Calculated properties

| compound | space group | case | theory | result | experiment |
|---|---|---|---|---|---|
| zinc-blende mercury(II) sulfide | - | - | PBEsol | shear modulus (Hill average) 15.98 GPa; Young's modulus (Hill average) 44.04 GPa; elastic constant C11 71.53 GPa; elastic constant C12 54.64 GPa; elastic constant C44 24.45 GPa; Poisson's ratio (Hill average) 0.378 | C11 = 81.3 GPa (cubic), C12 = 62.2 GPa (β, 300 K), C44 = 26.4 GPa (β, 300 K) |
| InAl2P2As | I-4m2 | - | PET-OMAD-S (machine-learned potential) | shear modulus (Hill average) 34.41 GPa; Young's modulus (Hill average) 88.96 GPa; elastic constant C11 127.1 GPa; elastic constant C12 32.16 GPa; elastic constant C13 55.89 GPa; elastic constant C33 101.2 GPa | - |
| TaW7 | Im-3m, cubic | - | MACE-MPA-0 (machine-learned potential) | shear modulus (Hill average) 143.1 GPa; Young's modulus (Hill average) 378.7 GPa; elastic constant C11 577.0 GPa; elastic constant C12 245.9 GPa; elastic constant C44 129.9 GPa; Poisson's ratio (Hill average) 0.323 | - |
| wurtzite aluminium nitride | - | +1.5% uniaxial strain along [11-20] | PBEsol | shear modulus (Hill average) 118.4 GPa; Young's modulus (Hill average) 295.6 GPa; energy relative to the unstrained cell 2.226 meV/atom; uniaxial stress, positive in tension 4.559 GPa; Poisson's ratio (Hill average) 0.248 | unstrained AlN (P63mc): shear modulus = 127 GPa (ceramic, hot pressed, 1% porosity), Young's modulus = 320 GPa (ceramic), Poisson's ratio = 0.25 (ceramic, hot-pressed) |
| rock-salt lead monoselenide | Fm-3m, cubic | - | PET-OMAD-S (machine-learned potential) | shear modulus (Hill average) 21.63 GPa; Young's modulus (Hill average) 56.38 GPa; elastic constant C11 123.7 GPa; elastic constant C12 9.79 GPa; elastic constant C44 9.78 GPa; Poisson's ratio (Hill average) 0.303 | shear modulus = 25.9 GPa (clausthalite), Young's modulus = 64.8 GPa, C11 = 123.7 GPa (300 K), C12 = 19 GPa (300 K), C44 = 16.42 GPa (rock salt, 195.8 K), Poisson's ratio = 0.291 (isotropic average of measured elastic constants) |
| SrGaGeH | P3m1, trigonal | +0.5% biaxial strain in the (0001) plane | PBEsol | shear modulus (Hill average) 42.12 GPa; Young's modulus (Hill average) 98.89 GPa; elastic constant C11 137.5 GPa; elastic constant C12 30.52 GPa; elastic constant C13 21.75 GPa | - |
| TaMo2N3 | P-62m, hexagonal | - | MACE-MPA-0 (machine-learned potential) | shear modulus (Hill average) 170.3 GPa; Young's modulus (Hill average) 448.1 GPa; elastic constant C11 607.8 GPa; elastic constant C12 289.5 GPa; elastic constant C13 258.0 GPa; elastic constant C33 843.1 GPa | - |
| chalcopyrite CGSe | I-42d, tetragonal | - | PET-OMAD-S (machine-learned potential) | shear modulus (Hill average) 27.33 GPa; Young's modulus (Hill average) 72.17 GPa; elastic constant C11 88.75 GPa; elastic constant C12 56.19 GPa; elastic constant C13 56.03 GPa; elastic constant C33 88.40 GPa | - |
| cristobalite-type boron orthophosphate | - | - | PET-OMAD-S (machine-learned potential) | shear modulus (Hill average) 59.75 GPa; Young's modulus (Hill average) 131.9 GPa; elastic constant C11 143.8 GPa; elastic constant C12 -38.52 GPa; elastic constant C13 41.99 GPa; elastic constant C33 153.8 GPa | - |
| elemental barium-I | - | - | PET-OMAD-S (machine-learned potential) | shear modulus (Hill average) 5.26 GPa; Young's modulus (Hill average) 12.57 GPa; elastic constant C11 13.07 GPa; elastic constant C12 3.79 GPa; elastic constant C44 5.72 GPa; Poisson's ratio (Hill average) 0.195 | shear modulus = 4.86 GPa (bcc, 298 K, annealed), Young's modulus = 12.65 GPa (polycrystal, 298 K), C11 = 12.6 GPa (single crystal), C12 = 8 GPa (single crystal), C44 = 9.5 GPa (single crystal), Poisson's ratio = 0.28 (bcc) |
| beryllium (Be) | P6_3/mmc, hexagonal | - | PET-OMAD-S (machine-learned potential) | shear modulus (Hill average) 133.7 GPa; Young's modulus (Hill average) 292.1 GPa; elastic constant C11 280.2 GPa; elastic constant C12 39.35 GPa; elastic constant C13 32.03 GPa; elastic constant C33 308.2 GPa | shear modulus = 140 GPa (293 K), Young's modulus = 310 GPa (hcp), C11 = 293.6 GPa (single crystal, 300 K), C12 = 26.7 GPa (single crystal, 298 K, adiabatic), C13 = 14 GPa (hcp, single crystal), C33 = 336.4 GPa (hcp, single crystal, 298 K) |
| KYO2 | R-3m, rhombohedral | - | PBEsol | shear modulus (Hill average) 54.05 GPa; Young's modulus (Hill average) 134.6 GPa; elastic constant C11 203.1 GPa; elastic constant C12 56.23 GPa; elastic constant C13 35.90 GPa | - |
| ScMg | Pm-3m, cubic | on the lattice of ScAg | PET-MAD-S 1.6 (machine-learned potential) | shear modulus (Hill average) 41.14 GPa; Young's modulus (Hill average) 105.5 GPa; elastic constant C11 101.9 GPa; elastic constant C12 69.65 GPa; elastic constant C44 75.53 GPa; Poisson's ratio (Hill average) 0.281 | - |
| MgSiO3 | R-3c | - | PET-MAD-S 1.6 (machine-learned potential) | shear modulus (Hill average) 62.28 GPa; Young's modulus (Hill average) 157.6 GPa; elastic constant C11 266.1 GPa; elastic constant C12 93.34 GPa; elastic constant C13 44.94 GPa; elastic constant C33 158.1 GPa | MgSiO3 (Pnma): shear modulus = 177 GPa (Brillouin scattering); MgSiO3 (phase not stated): Young's modulus = 90 GPa (ceramic) |
| titanium(II) oxide (TiO) | P6_3/mmc, hexagonal | - | PET-OMAD-S (machine-learned potential) | shear modulus (Hill average) 175.9 GPa; Young's modulus (Hill average) 422.2 GPa; elastic constant C11 431.0 GPa; elastic constant C12 129.1 GPa; elastic constant C13 113.0 GPa; elastic constant C33 550.2 GPa | - |
| BeZnS2 | P-4m2, tetragonal | - | PET-OMAD-S (machine-learned potential) | shear modulus (Hill average) 45.90 GPa; Young's modulus (Hill average) 116.5 GPa; elastic constant C11 152.0 GPa; elastic constant C12 33.21 GPa; elastic constant C13 64.73 GPa; elastic constant C33 128.2 GPa | - |